DFT results

SiO2 (C2) by Vashishta (force field) => volume per atom 16.9 Å^3/atom; vs lab value: SiO2 (P3221): volume 13.03 Å³/atom (diffraction)
NbZrHf₂O₈ (Pmm2), biaxially strained by -2% in the (001) plane by DFT-PBEsol => volume per atom 10.4 Å^3/atom
InGaO3 (Cm), +1.5% uniaxial strain along [010] by PET-OMat-S (machine-learned potential) => volume per atom 12.8 Å^3/atom; vs lab value: unstrained InGaO3 (P63/mmc): volume 11.42 Å³/atom (diffraction)
Pt₂GeSi (Pmma) by DFT-PBE => volume per atom 15.6 Å^3/atom
Ge₅Sn (I4̄m2) by DFT-PBE => volume per atom 25.9 Å^3/atom
zeta-Fe2N-type W₂C, under uniaxial strain of +0.8% in the [001] direction by PET-MAD-S 1.6 (machine-learned potential) => volume per atom 12.5 Å^3/atom
anti-NiAs-type NbN by DFT-PBE => volume per atom 10.7 Å^3/atom; vs lab value: volume 10.55 Å³/atom (diffraction)
WMoSe4 (Pmmn), -1% uniaxial strain along [010] by GFN1-xTB (tight binding) => volume per atom 19.2 Å^3/atom
SnMg₂GeO₆ (R3) by DFT-PBEsol => volume per atom 10.4 Å^3/atom
AlBiYN₃ (Imm2), P = 4 GPa by DFT-PBE => volume per atom 13.4 Å^3/atom
SnGeO₄ (Cmmm) by DFT-PBE => volume per atom 11.2 Å^3/atom
B2NAs (C2/m), -2% biaxial strain in the (001) plane by GFN1-xTB (tight binding) => volume per atom 9.9 Å^3/atom
SiSn (R3m) by DFT (LDA) => volume per atom 25.9 Å^3/atom
4Hb-TaS₂ by DFT (LDA) => volume per atom 17.6 Å^3/atom; vs lab value: TaS2 (Fmm2): volume 35.06 Å³/atom (diffraction)
Ba3Ti2SnO9 (Cmmm), +2% biaxial strain in the (001) plane by MACE-MPA-0 (machine-learned potential) => volume per atom 13.9 Å^3/atom
AlGa₅As₆ (Cm), under uniaxial strain of +1.6% in the [001] direction by SevenNet-0 (machine-learned potential) => volume per atom 23.9 Å^3/atom
MoB4 (Immm), +2% biaxial strain in the (001) plane by DFT-PBEsol => volume per atom 8.7 Å^3/atom
SnS (P6₃/mmc) by PET-MAD-S 1.6 (machine-learned potential) => volume per atom 25.1 Å^3/atom; vs lab value: SnS (Pnma): volume 24.31 Å³/atom (diffraction)
Hf₃S₄Se₂ (Cm), biaxially strained by -1% in the (010) plane by SevenNet-0+D3(BJ) (machine-learned potential) => volume per atom 21.8 Å^3/atom
PtCo₂Fe₃ (Cmmm) by MACE-MPA-0 (machine-learned potential) (remark: doubtful: it relaxed to a cell whose proportions differ from the given one's by over 8%) => volume per atom 12.6 Å^3/atom
ZnMg₃O₄ (Pm3̄m) by DFT-PBE => volume per atom 9.7 Å^3/atom
Al₅BN₆ (P3m1) by DFT-PBE => volume per atom 10.0 Å^3/atom
CoFeY₂O₆ (P2₁/c) by PBE+U => volume per atom 11.0 Å^3/atom
Pb₄S₂SeTe (Pm) by optB86b-vdW => volume per atom 29.7 Å^3/atom